DFT results

Task: estimate the rVV10 result for monoclinic CoPtSe4 in #10.
Answer: V/N 20.2 Å^3/atom

Task: estimate the PET-OMat-S (machine-learned potential) result for tetragonal CaPd2PAs in #107.
Answer: V/N 18.2 Å^3/atom

Q: What does HSE06 give for trigonal Li2BaCaP2 in #164?
A: The V/N is 21.9 Å^3/atom.

Task: estimate the r²SCAN result for tetragonal Co2Al3 in #139.
Answer: V/N 12.2 Å^3/atom

Task: estimate the r2SCAN-L result for hexagonal Hf3Cu4SiGe in #174.
Answer: V/N 15.3 Å^3/atom

Task: estimate the HSE06 result for orthorhombic In2SnO5 in #63.
Answer: V/N 14.1 Å^3/atom

Q: What does PBEsol give for trigonal InGaPSb in #156?
A: The V/N is 27.0 Å^3/atom.

Q: What does r2SCAN+rVV10 give for Ge4Zn2O4BrCl3 in P1?
A: The V/N is 17.7 Å^3/atom.

Q: What does SevenNet-0 (machine-learned potential) give for rhombohedral AuGaS2 in #166?
A: The V/N is 21.1 Å^3/atom.

Q: What does r²SCAN give for cubic BaPdSi in #198?
A: The V/N is 25.1 Å^3/atom.

Q: What does r²SCAN give for monoclinic In2Al5GaP6Sb2 in #8?
A: The V/N is 23.8 Å^3/atom.

Q: What does PBEsol give for monoclinic BaPb2Zr3O9 in #5?
A: The V/N is 14.6 Å^3/atom.

Q: What does PBEsol give for monoclinic Cd2Nb2O7 in #12?
A: The V/N is 15.1 Å^3/atom.
When Cd2Nb2O7 (Fd-3m) is measured, the volume is 12.67 Å³/atom (diffraction).

Q: What does Stillinger-Weber (force field) give for monoclinic CdHg5S2Se2Te2 in #5?
A: The V/N is 28.7 Å^3/atom.

Q: What does LDA give for triclinic Pd10SeS in #2?
A: The V/N is 14.4 Å^3/atom.

Task: estimate the r²SCAN result for cubic Zr3GeO8 in #215.
Answer: V/N 10.8 Å^3/atom
When Zr3GeO8 (I-42m) is measured, the volume is 10.91 Å³/atom (diffraction).

Task: estimate the PET-OMat-S (machine-learned potential) result for CdHg3As8 in C222.
Answer: V/N 27.4 Å^3/atom

Q: What does MACE-MPA-0 (machine-learned potential) give for orthorhombic Ba5SeS3Te in #44?
A: The V/N is 36.5 Å^3/atom.

Task: estimate the PBEsol result for tetragonal CdBe2HgTe4 in #121.
Answer: V/N 27.8 Å^3/atom

Task: estimate the r2SCAN+D3(BJ)-ATM result for hexagonal Ca3PdIn3Sn2 in #189.
Answer: V/N 24.9 Å^3/atom

Task: estimate the r²SCAN result for tetragonal VSn in #139.
Answer: V/N 19.0 Å^3/atom

Q: What does PET-OMAD-S (machine-learned potential) give for wolframite-type MgMoO4 in P2/c?
A: The V/N is 10.9 Å^3/atom.
In the lab, MgMoO4 (C2/m) shows a volume of 13.23 Å³/atom (293 K, diffraction).

Q: What does HSE06 give for trigonal SrAs2S6 in #162?
A: The V/N is 23.4 Å^3/atom.

Task: estimate the PBEsol result for orthorhombic BiAlO3 in #54.
Answer: V/N 13.2 Å^3/atom